1. La3CoSn (Pm-3m), -0.8% biaxial strain in the (111) plane: hybrid DFT (HSE06) volume 29 Å³/atom
2. In₂ZnHfN₄ (Pm, #6): DFT (LDA) reciprocal of the direction-averaged inverse hole effective mass 0.380 m_e
3. Cd3PBr2Cl (Pm): PET-OMAD-S (machine-learned potential) E_f -0.7 eV per atom
4. alpha-MoTe₂, 3 GPa: r²SCAN+rVV10 calculated minimum vertical band gap 1.145 eV; vs expt.: MoTe2 (P63/mmc) at ambient pressure: smallest direct gap = 1.06 eV (spectroscopic ellipsometry)
5. BaCu2GeS4 (P3121): revPBE0 calculated band gap 3.2 eV; vs expt.: band gap = 2.47 eV (powder)
6. SnSi₆C (P-42m, #111), +1.2% (001) biaxial strain: DFT (r2SCAN) calculated band gap 0.0 eV
7. BaCaBeSb2 (Cmc21), -0.8% biaxial strain in the (100) plane: HISS volume 30 Å³/atom
8. Fr₂Ag₃Cl₅ (C2/m, #12), fixed Fr₂Na₃Cl₅ cell: DD-r²SCANH calculated minimum vertical band gap 5.213 eV